Computed values

Crystal	Space group	System	Theory	Remark	Result	expt.
monoclinic MgCuF<sub>4</sub>	P2<sub>1</sub>/c	-	WC	-	largest spin moment on one atom 0.735 μB	-
trigonal LaMnSbO<sub>6</sub>	P312	-3% biaxial strain in the (10-10) plane, other dimensions held	mBJ	-	largest spin moment on one atom 2.554 μB	-
cubic AgCr<sub>4</sub>NiS<sub>8</sub>	F-43m	on the lattice of AgCr4NiSe8	OFR2	-	largest spin moment on one atom 2.959 μB	-
α-O	C2/m	-	DFT-r2SCAN	-	largest spin moment on one atom 0.830 μB	-
rhombohedral Ba₂LaRuO₆	R3̄	biaxial ε_∥ = -0.75%, (0001) plane	HISS	not the ground state	largest spin moment on one atom 1.971 μB; energy relative to the unstrained cell 1.069 meV/atom; mean in-plane stress, positive in tension -1.471 GPa	unstrained Ba2LaRuO6 (P-1): ordered moment 1.96 μB (powder, for Ru, neutron diffraction)
orthorhombic gadolinium scandate	-	-	DFT-PBEsol	-	largest spin moment on one atom 6.850 μB	-
monoclinic BaMnSO	P2<sub>1</sub>/m	+2% biaxial strain in the (010) plane	AK13	-	largest spin moment on one atom 4.348 μB	-
GeCu2O4	Fddd	-	AM05+U	-	largest spin moment on one atom 0.653 μB	GeCu2O4 (I41/amd): ordered moment 0.89 μB (for Cu, roughly, at 2 K, by neutron diffraction, on a powder)
rhombohedral VMoF<sub>6</sub>	R-3	+2.25% uniaxial strain along [11-20], other dimensions held	HISS	-	largest spin moment on one atom 2.033 μB; energy relative to the unstrained cell 1.228 meV/atom; uniaxial stress, positive in tension 1.261 GPa	-
orthorhombic Sr<sub>2</sub>FeO<sub>3</sub>	Immm	-	HISS	-	largest spin moment on one atom 3.537 μB	Sr2FeO3 (phase not stated): ordered moment 3.1 μB (for Fe)
tetragonal Pr<sub>2</sub>Sn<sub>2</sub>O<sub>5</sub>S<sub>2</sub>	I4/mmm	on the lattice of Pr2Ti2O5S2	HISS	-	largest spin moment on one atom 1.922 μB	-
monoclinic Sr<sub>2</sub>CrNbO<sub>6</sub>	C2/m	+3% uniaxial strain along [010]	CAM-B3LYP	not the ground state	largest spin moment on one atom 2.566 μB; energy relative to the unstrained cell 9.191 meV/atom; uniaxial stress, positive in tension 7.974 GPa	-